Computed values

HgZnSeTe (space group R3m, No. 160) (biaxially strained by -1.5% in the (10-10) plane) was studied in PET-MAD-S 1.6 (machine-learned potential), where its volume per atom equals 29 A^3/atom. Pd3Rb2S4 (space group Fddd, No. 70) was studied in PBEsol, where its volume per atom equals 24 A^3/atom. Within PET-OMat-S (machine-learned potential), Zr3HfCN3 (space group R3m, No. 160) (+0.5% [1-100] uniaxial strain) is found to have a volume per atom of 12 A^3/atom. Within GFN1-xTB (tight binding), hexagonal GaP is found to have a volume per atom of 23 A^3/atom. When GaP (F-43m) is measured, the volume is 20.24 Å³/atom (diffraction). Within SevenNet-l3i5+D3(BJ) (machine-learned potential), MoWS2Se2 (space group Pm, No. 6) (+4.5% [100] uniaxial strain) is found to have a volume per atom of 19 A^3/atom. Within SevenNet-0 (machine-learned potential), HfMgO3 (space group I4/mcm, No. 140) is found to have a volume per atom of 13 A^3/atom. Within PBE+D3(BJ), TaWS4 (space group P-3m1) is found to have a volume per atom of 18 A^3/atom. Within PBE+D3(BJ), Al2TeSe (space group R3m, No. 160) is found to have a volume per atom of 27 A^3/atom. Within LDA, SnHfSr2O6 (space group P4/mmm, No. 123) is found to have a volume per atom of 13 A^3/atom. Within PBE+D3(BJ), AuTeI (space group P21/c, No. 14) (biaxially strained by +1.5% in the (010) plane) is found to have a volume per atom of 32 A^3/atom. Measurements on unstrained AuTeI (P21/c) find a volume of 32.36 Å³/atom (diffraction). Within PET-OMat-S (machine-learned potential), RuSbAs (space group Pmn21, No. 31) (biaxially strained by -1% in the (010) plane) is found to have a volume per atom of 19 A^3/atom. hexagonal-diamond Ge (space group P63/mmc, No. 194) was studied in CHGNet 0.3.0 (machine-learned potential), where its volume per atom equals 24 A^3/atom. When Ge (Fd-3m) is measured, the volume is 22.63 Å³/atom (298 K, diffraction). Bi2SrO6 (space group P-31m, No. 162) was studied in BLYP, where its volume per atom equals 18 A^3/atom. In the lab, it shows a volume of 15.77 Å³/atom (diffraction). Within MACE-MPA-0+D3(BJ) (machine-learned potential), Ti3HfO8 (space group C222, No. 21) (biaxially strained by +3% in the (010) plane) is found to have a volume per atom of 12 A^3/atom. SnNi2Li (space group Fm-3m, No. 225) (biaxially strained by +1% in the (110) plane) was studied in PET-OMAD-S (machine-learned potential), where its volume per atom equals 13 A^3/atom. In experiments on unstrained SnNi2Li (Fm-3m), the volume is 13.25 Å³/atom (diffraction). GaInP2 (space group P3m1, No. 156) (+0.8% [0001] uniaxial strain) was studied in PET-OMat-S+D3(BJ) (machine-learned potential), where its volume per atom equals 23 A^3/atom. Within SevenNet-l3i5 (machine-learned potential), Cd2SeTe (space group R3m, No. 160) is found to have a volume per atom of 33 A^3/atom. Ta2NbMoSe8 (space group P3m1) was studied in PBE+D3(BJ), where its volume per atom equals 21 A^3/atom. SiGe (space group I-4m2, No. 119) was studied in PBEsol, where its volume per atom equals 17 A^3/atom. Within PET-MAD-S 1.6 (machine-learned potential), rock-salt LaTe (space group Fm-3m) is found to have a volume per atom of 34 A^3/atom. As measured, LaTe (Fm-3m) has a volume of 32.91 Å³/atom (diffraction). Within LDA, rhombohedral Sb2Se3 is found to have a volume per atom of 25 A^3/atom. Measurements on Sb2Se3 (Pnma) find a volume of 27.09 Å³/atom (diffraction). SiO2 (space group P6222, No. 180) was studied in MS2, where its volume per atom equals 14 A^3/atom. In experiments on it, the volume is 13.23 Å³/atom (diffraction). Within r²SCAN, GaAl3Sb2As2 (space group Pm) (-1% uniaxial strain along [010]) is found to have a volume per atom of 26 A^3/atom. Ge2N2O (space group I4/mmm, No. 139) (under 4.5 GPa) was studied in PBEsol, where its volume per atom equals 13 A^3/atom. Measurements on Ge2N2O (Cmc21) at ambient pressure find a volume of 13.68 Å³/atom (diffraction).